DFT results

compound  symmetry  theory  result  measured
InS4U  P2/m  r²SCAN+rVV10 shifted to the HSE06 gap  RI at 589 nm (close to the ab-plane normal) 2.50; n (λ = 589 nm, E at 8° to a) 2.86; RI at 589 nm (along b) 2.87  -
AsMg4P2Rb  P4/mmm  r²SCAN+rVV10 shifted to the HSE06 gap  ordinary-ray index of refraction at a wavelength of 589 nm 2.82; refractive index nc at 589 nm 2.77  -
Rb3Sc2F9  R-3c  r²SCAN shifted to the HSE06 gap  ordinary-ray index of refraction at a wavelength of 589 nm 1.48; refractive index nc at 589 nm 1.46  -
(C4H8N10)Cl2·2H2O  P-1  r²SCAN+rVV10 shifted to the HSE06 gap  real part of the refractive index at 589 nm with the electric field 33° off the b axis 1.53; n (λ = 589 nm, E at 37° to a) 1.82; principal refractive index at 589 nm (axis inclined 25° to c) 2.06  -
C5H14Cl2N2O3Pt  P-1  r²SCAN+rVV10 shifted to the HSE06 gap  principal refractive index at 589 nm (axis inclined 40° to c) 1.64; n (λ = 589 nm, E at 23° to a) 1.78; principal refractive index at 589 nm (axis inclined 51° to c) 1.83  -
CdCl6In2Pb  P4mm  r²SCAN+rVV10 shifted to the HSE06 gap  ordinary-ray index of refraction at a wavelength of 589 nm 2.06; refractive index nc at 589 nm 2.08  -
CoI2O3Sb2  P-1  r²SCAN+U+rVV10 shifted to the HSE06 gap  principal refractive index at 589 nm (axis inclined 38° to c) 2.29; RI at 589 nm (along b) 2.53; n (λ = 589 nm, E at 30° to a) 2.65  -
Cd2K2O6Po  C2/m  r²SCAN shifted to the HSE06 gap  n(589 nm, E ⊥ ab) 1.88; n (E ∥ a, λ = 589 nm) 1.98; RI at 589 nm (along b) 1.99  -
Br6Ga2U  P21/c  r²SCAN+U shifted to the HSE06 gap  RI at 589 nm (along b) 2.06; principal refractive index at 589 nm (axis inclined 16° to c) 2.08; n (λ = 589 nm, E at 15° to a) 2.11  -
Na2Ru(NO)(NO2)4(OH)·2H2O  C2/m  r²SCAN shifted to the HSE06 gap  principal refractive index at 589 nm (axis inclined 13° to c) 1.72; RI at 589 nm (along b) 1.74; n (λ = 589 nm, E at 44° to a) 2.18  -
H7LiMg2Os  P63/mmc  r²SCAN shifted to the HSE06 gap  ordinary-ray index of refraction at a wavelength of 589 nm 2.07; refractive index nc at 589 nm 1.96  -
Li2GdIO6  R-3  r²SCAN shifted to the HSE06 gap  ordinary-ray index of refraction at a wavelength of 589 nm 1.85; refractive index nc at 589 nm 1.89  -
Ag2O7P2  C2/c  r²SCAN shifted to the HSE06 gap  n (λ = 589 nm, E at 36° to a) 2.75; RI at 589 nm (along b) 3.38; principal refractive index at 589 nm (axis inclined 43° to c) 4.47  -
Nb3O20TaV4  Pm  r²SCAN shifted to the HSE06 gap  n (λ = 589 nm, E at 16° to a) 2.19; principal refractive index at 589 nm (axis inclined 16° to c) 2.20; RI at 589 nm (along b) 2.21  -
C18H30Cl2O2P2PtS2  P-1  r²SCAN+rVV10 shifted to the HSE06 gap  n (λ = 589 nm, E at 47° to a) 1.73; real part of the refractive index at 589 nm with the electric field 38° off the b axis 1.90; RI at 589 nm (close to the ab-plane normal) 1.98  -
K2O6S2  P321  r²SCAN shifted to the HSE06 gap  ordinary-ray index of refraction at a wavelength of 589 nm 1.56; refractive index nc at 589 nm 1.57  refractive index = 1.456 (trigonal 32, in the basal plane), refractive index = 1.5119 (single crystal, at 656 nm, along c)
CuF4Li2  P4122  r²SCAN shifted to the HSE06 gap  ordinary-ray index of refraction at a wavelength of 589 nm 1.45; refractive index nc at 589 nm 1.40  -
F6MoSrTl  P-31c  r²SCAN+U shifted to the HSE06 gap  ordinary-ray index of refraction at a wavelength of 589 nm 1.63; refractive index nc at 589 nm 1.60  -
C12H10N4  P21/c  r²SCAN+rVV10 shifted to the HSE06 gap  n (λ = 589 nm, E at 18° to a) 1.58; RI at 589 nm (along b) 1.99; principal refractive index at 589 nm (axis inclined 18° to c) 2.33  -
MgO10V5  P1  r²SCAN+U shifted to the HSE06 gap  real part of the refractive index at 589 nm with the electric field 38° off the b axis 2.27; n (λ = 589 nm, E at 25° to a) 2.71; principal refractive index at 589 nm (axis inclined 49° to c) 3.95  -
rhombohedral S2W  -  r²SCAN+rVV10 shifted to the HSE06 gap  ordinary-ray index of refraction at a wavelength of 589 nm 4.24; refractive index nc at 589 nm 2.98  S2W (P63/mmc): refractive index = 3.75 (at 1550 nm, in the basal plane, spectroscopic ellipsometry); S2W (layered, uniaxial, P63/mmc): refractive index = 2.44 (at 1550 nm, along c, spectroscopic ellipsometry)
H2IK3  P-3m1  r²SCAN shifted to the HSE06 gap+SOC  ordinary-ray index of refraction at a wavelength of 589 nm 1.71; refractive index nc at 589 nm 1.73  -
Br6CuInRb  P1  r²SCAN+rVV10 shifted to the HSE06 gap  principal refractive index at 589 nm (axis inclined 8° to c) 2.04; real part of the refractive index at 589 nm with the electric field 36° off the b axis 2.27; n (λ = 589 nm, E at 13° to a) 2.63  -
GaRb3Se3  C2/m  r²SCAN+rVV10 shifted to the HSE06 gap  principal refractive index at 589 nm (axis inclined 35° to c) 2.02; RI at 589 nm (along b) 2.10; n (λ = 589 nm, E at 47° to a) 2.13  -
BaCuF6Li  P312  r²SCAN shifted to the HSE06 gap  ordinary-ray index of refraction at a wavelength of 589 nm 1.57; refractive index nc at 589 nm 1.58  -
BiSe2  C2/m  r²SCAN+rVV10 shifted to the HSE06 gap  RI at 589 nm (along b) 4.45; RI at 589 nm (close to the ab-plane normal) 4.22; n (λ = 589 nm, E at 4° to a) 5.61  -
stringhamite (CaCuSiO4·H2O)  -  r²SCAN shifted to the HSE06 gap  n (λ = 589 nm, E at 25° to a) 1.70; RI at 589 nm (along b) 1.72; principal refractive index at 589 nm (axis inclined 38° to c) 1.73  refractive index = 1.709 (stringhamite, at 589 nm, least principal value)
C8H16N2S4  P21/c  r²SCAN+rVV10 shifted to the HSE06 gap  RI at 589 nm (along b) 1.78; refractive index at 589 nm nearly normal to the bc plane 1.89; principal refractive index at 589 nm (axis inclined 4° to c) 2.01  -
4H-SiC  P63mc  r²SCAN shifted to the HSE06 gap  ordinary-ray index of refraction at a wavelength of 589 nm 2.55; refractive index nc at 589 nm 2.60  refractive index = 2.6588 (4-layer polytype, at 589.3 nm, in the basal plane, 300 K, Shaffer's dispersion data), refractive index = 2.6874 (4H, at 671 nm, along c)
C4H10N12O2  Cc  r²SCAN+rVV10 shifted to the HSE06 gap  n (λ = 589 nm, E at 36° to a) 1.64; RI at 589 nm (along b) 1.84; principal refractive index at 589 nm (axis inclined 33° to c) 1.88  -
BiCoO5V  P-1  r²SCAN+U shifted to the HSE06 gap  real part of the refractive index at 589 nm with the electric field 33° off the b axis 2.28; principal refractive index at 589 nm (axis inclined 44° to c) 2.29; n (λ = 589 nm, E at 43° to a) 2.34  -
AsCa2PRb2  P4mm  r²SCAN+rVV10 shifted to the HSE06 gap  ordinary-ray index of refraction at a wavelength of 589 nm 2.63; refractive index nc at 589 nm 2.62  -